Computed values

Co2Pd (P-3m1, No. 164)
functional: DFT (LDA)
volume: 11.7 Å³/atom

rutile germanium(IV) oxide (P42/mnm, No. 136)
functional: DFT-PBE
remark: without LO-TO splitting
highest-frequency Γ mode without LO–TO splitting: 786 cm⁻¹
measured: highest zone-centre phonon = 870 cm⁻¹ (rutile, single crystal, B2g, Raman)

CaHf2O5 (Cmcm), +1.5% biaxial strain in the (001) plane
functional: DFT (r2SCAN)
longest Hf–X distance (X = first-shell neighbor): 2.303 angstrom
out-of-plane strain normal to (001): -1.163 %

Ge5C3 (P-43m, No. 215)
functional: DFT-PBE
empirically estimated Vickers hardness: 14.26 GPa
aggregate compressional wave velocity VP: 6.644 km/s
transverse wave speed cT in a polycrystalline solid: 4.105 km/s
elastic Debye temperature θD: 549.2 K

Ba2Fe4P3As (Amm2, No. 38)
functional: DFT-PBE
largest single-site spin moment (m_max): 0.000 Bohr magnetons

LaBiAl2O6 (R32, No. 155), +1% isotropic strain within the (0001) plane
functional: DFT-PBEsol
out-of-plane strain normal to (0001): -0.515 %

paraelectric lithium metaniobate, -3% isotropic strain within the (0001) plane
functional: rev-vdW-DF2
volume: 10.5 Å³/atom
measured: unstrained LiNbO3 (R-3c): volume = 10.29 Å³/atom (diffraction)

InAlN2 (R-3m, No. 166)
functional: optB88-vdW
volume: 11.0 Å³/atom

tetragonal strontium zirconium trioxide (I4/mcm, No. 140)
functional: DFT (LDA)
remark: doubtful: it includes the strain energy of another functional's geometry
energy difference ΔE with respect to the Pm-3m phase: -53.47 meV per atom

LiPdSi2 (Cmcm, No. 63)
functional: DFT-PBE
density: 4.317 g/cm3
mean nearest-neighbour distance: 2.523 angstrom
lattice constant a: 3.652 angstrom
cell parameter along the b axis: 18.93 angstrom
lattice parameter c: 3.772 angstrom
mean Pd-site bond distance (CN = 5): 2.462 angstrom

alpha-Si3N4 (P31c)
functional: RPBE
hole conductivity effective mass (directional harmonic mean): 1.377 m₀

thorium diarsenide (P4/nmm, No. 129)
functional: MACE-MPA-0 (machine-learned potential)
formation energy per atom: -1.04 eV atom⁻¹

In5AlP6 (P3m1)
functional: PBEsol+D3(BJ)
bulk modulus K: 73 GPa

RhCu5Al2 (R-3m)
functional: DFT (r2SCAN)
density: 7.951 g/cm3
mean nearest-neighbour distance: 2.464 angstrom
lattice constant a: 4.103 angstrom
lattice parameter c: 20.39 angstrom
mean Rh-site bond distance (CN = 14): 2.697 angstrom

Rh6B2Sn5 (P-62m, No. 189), +1.6% strain applied along the [11-20] axis
functional: SevenNet-l3i5 (machine-learned potential)
energy difference ΔE with respect to the unstrained lattice: 1.347 meV per atom
uniaxial normal stress (compression negative): 1.593 GPa

MgZnSe2 (R3m)
functional: DFT (LDA)
hole conductivity effective mass (directional harmonic mean): 0.302 m₀

PbHgSeTe (P63mc, No. 186), +2.4% isotropic strain within the (0001) plane
functional: PBE+D3(BJ)
volume: 36.1 Å³/atom

spinel LiV2O4
functional: DFT (r2SCAN)
volume: 9.9 Å³/atom
measured: volume = 10.00 Å³/atom (295 K, diffraction)

GeHfCSn (P3m1, No. 156)
functional: MACE-MPA-0 (machine-learned potential)
formation energy per atom: 0.46 eV atom⁻¹

hexagonal trirubidium antimonide (P63/mmc, No. 194), -4.5% strain along the [1-100] axis, no transverse cell relaxation
functional: DFT-PBEsol
mean nearest-neighbour distance: 3.607 angstrom
shortest Rb–X distance (X in the first shell): 3.511 angstrom
longest Rb–X distance (X = first-shell neighbor): 4.069 angstrom

BaSrCaMgSi2O8 (P3m1, No. 156), +3% strain applied along the [0001] axis
functional: DFT-PBE
energy difference ΔE with respect to the unstrained lattice: 6.851 meV per atom
uniaxial normal stress (compression negative): 5.484 GPa

Al2PBr (R3m, No. 160)
functional: PBE+D3(BJ)
me*: 0.42 m₀

ThIr2Si2 (P4/nmm, No. 129)
functional: SevenNet-0 (machine-learned potential)
remark: without LO-TO splitting
highest-frequency Γ mode without LO–TO splitting: 386 cm⁻¹

RuCo3NiSi10 (Imm2, No. 44), +3% isotropic strain within the (001) plane
functional: GFN1-xTB (tight binding)
volume: 14.7 Å³/atom